## CrHf<sub>4</sub>N<sub>5</sub> (I4/m), ε<sub>biax</sub> = -3% in the (001) plane, all other strains zero
DFT (PBEsol) results
remark: doubtful
strain energy per atom: 50.40 meV/atom

## C<sub>4</sub>Si<sub>2</sub>TaTi (P3m1), -1.5% uniaxial deformation along [0001]
DFT (PBE) results
volume per atom: 12.1 Å3/atom

## CNb (P-6m2)
PBE+rVV10L results
D(E) averaged from about 0.2 eV below to about 0.2 eV above E<sub>F</sub>: 0.830 states/eV per atom
Fermi velocity averaged over the Fermi surface: 3.607 10⁵ m/s

## PbSi7C8 (P3m1)
GFN1-xTB (tight binding) results
harmonic mean of the directional hole effective masses: 1.553 m0
arithmetic mean of the Voigt and Reuss shear moduli: 121.4 GPa
Hill Young's modulus E<sub>H</sub>: 299.9 GPa
elastic stiffness constant C<sub>11</sub>: 367.4 GPa
elastic stiffness constant C<sub>12</sub>: 116.8 GPa

## KO<sub>6</sub>ScZr<sub>2</sub> (Amm2)
DFT (r2SCAN) results
volume per atom: 14.1 Å3/atom

## CdCoO<sub>3</sub> (P4/mmm), relaxed from P4/mmm
SevenNet-l3i5 (machine-learned potential) results
remark: doubtful: it relaxed to a cell whose proportions differ from the given one's by over 8%
volume per atom: 10.7 Å3/atom

## Se (P3<sub>1</sub>21), under biaxial strain of -1.5% in the (0001) plane
PBE+D3(BJ) results
lattice parameter along the a axis: 4.005 angstrom
c lattice constant: 5.174 angstrom
D<sub>calc</sub>: 5.474 g/cc
average nearest-neighbour interatomic distance: 2.449 angstrom
distance from selenium to the closest atom in its first coordination shell: 2.449 angstrom
distance from Se to its farthest first-shell neighbor: 2.449 angstrom
measured: unstrained Se (grey, P3121): density 4.82 g/cm³ (293 K); unstrained Se (trigonal chain structure, P3121): a = 4.368, c = 4.958 Å (x-ray diffraction)

## AlS<sub>4</sub>V (Cmmm)
DFT (PBEsol) results
volume per atom: 17.8 Å3/atom

## ErPbZn (F-43m)
DFT (LDA) results
remark: not the ground state
magnetic moment: 0.74 μB/atom

## AlAsGaSb (R3m), under biaxial strain of +0.8% in the (0001) plane
DFT (PBE) results
lattice parameter along the a axis: 4.255 angstrom
c lattice constant: 20.66 angstrom
D<sub>calc</sub>: 4.511 g/cc
average nearest-neighbour interatomic distance: 2.549 angstrom
distance from gallium to the closest atom in its first coordination shell: 2.497 angstrom
distance from Ga to its farthest first-shell neighbor: 2.638 angstrom

## TaNiSi2 (I4/mmm), at 2.5 GPa
MACE-MPA-0 (machine-learned potential) results
volume per atom: 13.3 Å3/atom

## BiPPbSn (R3m)
PBE+D3(BJ) results
remark: doubtful: the gap is so narrow that the bands may be crossed or inverted
theoretical minimum vertical band gap: 0.033 eV

## AuBr (I4<sub>1</sub>/amd)
DFT (PBE) results
volume per atom: 32.6 Å3/atom
measured: volume 27.85 Å³/atom (diffraction)

## SnSi4C5 (R3m), -1.5% biaxial strain in the (0001) plane
LAK results
volume per atom: 11.3 Å3/atom

## B2 AuMn, under biaxial strain of -3% in the (111) plane
DFT (PBE) results
D(E) averaged from about 0.4 eV below to about 0.4 eV above E<sub>F</sub>: 0.586 states/eV per atom
largest local spin magnetic moment μ<sub>spin</sub>: 3.722 μ_B
strain energy per atom: 25.00 meV/atom
direction-averaged in-plane stress σ<sub>ip</sub> (positive for tension): -8.323 GPa
measured: unstrained AuMn (phase not stated): ordered moment 4.6 μB (for Mn, neutron diffraction)

## CdSn3O4 (P4mm)
DFT (PBEsol) results
theoretical minimum vertical band gap: 1.246 eV

## K<sub>2</sub>O<sub>7</sub>Si<sub>2</sub>Sr<sub>2</sub> (P-3)
DFT (PBE) results
remark: doubtful
harmonic mean of the directional hole effective masses: 4.956 m0

## B<sub>2</sub>CoFeNi<sub>2</sub> (Fmm2)
RPBE results
D(E) averaged from about 0.2 eV below to about 0.2 eV above E<sub>F</sub>: 0.881 states/eV per atom
spin polarization P close to the Fermi level: -38.00 %
largest local spin magnetic moment μ<sub>spin</sub>: 1.990 μ_B

## ordered Cd<sub>0.2</sub>Hg<sub>0.8</sub>S (Imm2)
DFT (r2SCAN) results
arithmetic mean of the Voigt and Reuss shear moduli: 15.05 GPa
Hill Young's modulus E<sub>H</sub>: 41.62 GPa
Poisson's ratio (Hill): 0.382
v<sub>L</sub> (polycrystal): 3.394 km/s
polycrystalline shear wave velocity: 1.481 km/s
Θ<sub>D</sub> (elastic): 168.1 K

## GaS (F-43m)
PBE+D3(BJ) results
formation energy: -0.28 eV per atom
measured: GaS (P63/mmc): formation enthalpy -196 kJ/mol

## Ga<sub>3</sub>Ru<sub>2</sub> (P6<sub>3</sub>/mmc)
DFT (PBEsol) results
volume per atom: 15.3 Å3/atom

## Al<sub>10</sub>CuW (R-3)
EAM (force field) results
lowest Γ-point phonon frequency excluding acoustic modes (imaginary reported as negative): 56.29 cm⁻¹

## N<sub>5</sub>VW<sub>4</sub> (I4/m)
DFT (PBE) results
D(E) averaged from about 0.2 eV below to about 0.2 eV above E<sub>F</sub>: 0.528 states/eV per atom
spin polarization P close to the Fermi level: 55.46 %
largest local spin magnetic moment μ<sub>spin</sub>: 1.656 μ_B

## ordered Ga<sub>0.5</sub>Sc<sub>0.5</sub>N (P4/mmm)
DFT (PBE) results
formation energy: -0.87 eV per atom